Computed values

Calculations on zinc blende GaSb in F-43m, #216 (at a pressure of 4.5 GPa) with DFT-LDA yield a volume of 25.8 Å³/atom.

With r2SCAN meta-GGA, we obtain for Ga3InP4 in Pmm2, #25 a volume of 21.5 Å³/atom.

With r2SCAN meta-GGA, we obtain for BiRb3F6 in R3, #146 a volume of 22.0 Å³/atom.

Calculations on Zn2NiRu in P4/mmm, #123 with MS-PBEl yield a volume of 12.5 Å³/atom.

Calculations on KSrSb in P63/mmc with DFT-LDA yield a volume of 32.7 Å³/atom.

With r2SCAN meta-GGA, we obtain for MoW2Ta2N5 in P3m1, #156 a volume of 10.4 Å³/atom.

Calculations on Al4Sn3InLa2 in Amm2, #38 with HSE06 hybrid DFT yield a volume of 24.8 Å³/atom.

Calculations on Ga3AlPt4Ge4 in P-43m, #215 (under uniaxial strain of +2% in the [001] direction) with HSE06 hybrid DFT yield a volume of 17.6 Å³/atom.

Calculations on CsTlPdS2 in Cm with r2SCAN meta-GGA yield a volume of 28.0 Å³/atom.

With r2SCAN meta-GGA, we obtain for AlAs in Pa-3, #205 a volume of 21.2 Å³/atom. When AlAs (F-43m) is measured, the volume is 22.67 Å³/atom (diffraction).

With SevenNet-l3i5 (machine-learned potential), we obtain for Ta2O5 in Cmmm, #65 (+0.8% biaxial strain parallel to (010)) a volume of 14.3 Å³/atom. Measurements on unstrained Ta2O5 (Pmmm) find a volume of 12.73 Å³/atom (diffraction).

Calculations on CuCsClBr in Cmcm, #63 with MACE-MPA-0 (machine-learned potential) yield a volume of 32.2 Å³/atom.

With SCAN, we obtain for GaNaGeS4 in I-4, #82 a volume of 23.9 Å³/atom.

With vdW-DF3-opt1, we obtain for PbAsO2I in Cmcm, #63 a volume of 20.5 Å³/atom.

Calculations on Cd5OSe4 in I-4m2, #119 with DFT (PBEsol) yield a volume of 25.0 Å³/atom.

Calculations on Mg2SeTe in R-3m, #166 with r2SCAN meta-GGA yield a volume of 23.3 Å³/atom.